Within DFT (PBE), HfO$_5$W (Pm) is found to have a computed band gap of 0.53 eV.

Within DFT (PBEsol), chalcopyrite CdGeAs2 (I-42d) (+1.5% biaxial strain in the (001) plane, other dimensions held) (remark: without LO-TO splitting) is found to have a highest zone-center phonon of 251 cm-1. Experiment gives CdGeAs2 (I-42d) a highest zone-centre phonon of 274 cm⁻¹ (at room temperature, by Raman scattering, on a slice of an ingot).

Within DFT (PBE), Cd$_2$Mn$_2$SeTe$_3$ (P3m1) (uniaxial strain ∥ [1$\bar{1}$00]: +0.5%) is found to have a magnetic moment of 1.22 μB/atom.

Within DFT (PBE), NiP$_2$V$_3$ (Pm) is found to have a magnetic moment of 0.00 μB/atom.